Calculated properties

CuAl (P-6m2) (-2.25% strain along [0001], no Poisson relaxation) was studied in EAM (force field) (remark: without LO-TO splitting), where its maximum zone-center phonon frequency (no LO-TO splitting) equals 310 1/cm. HfMnIr2B2 (P-62m) was studied in DFT (PBE), where its net magnetic moment μ equals 0.34 μB per atom. Pb2TiTaO6 (P4/mmm) was studied in DFT (PBEsol), where its density of states within about 0.2 eV of the Fermi energy equals 0.292 states/eV per atom. Within DFT (PBE), SbNbTe4 (P-6m2) is found to have a density of states within about 0.2 eV of the Fermi energy of 0.741 states/eV per atom. Within AM05, Heusler FeNi2Si is found to have a net magnetic moment μ of 0.76 μB per atom. BaAl2B2O7 (R32) (+1.5% biaxial strain in the (0001) plane) was studied in DFT (PBEsol), where its lowest ω_opt(Γ) (< 0 if imaginary) equals 43.13 1/cm, its mean high-frequency relative permittivity equals 2.537, its n∞ (orientational average) equals 1.593 and its birefringence n∥ − n⊥ relative to the optic axis equals -0.101. In experiments on unstrained BaAl2B2O7 (R32), the electronic permittivity is 2.3 (along c, square of the refractive index at the longest measured wavelength). ordered Hf0.5Zr0.5AuAl (P-62m) was studied in PET-OMat-S (machine-learned potential), where its ΔHf equals -0.61 eV/atom. Within PET-MAD-S 1.6 (machine-learned potential), Cr3TaCN3 (P3m1) (uniaxial strain ∥ [0001]: +0.8%) is found to have a lowest ω_opt(Γ) (< 0 if imaginary) of 136.5 1/cm.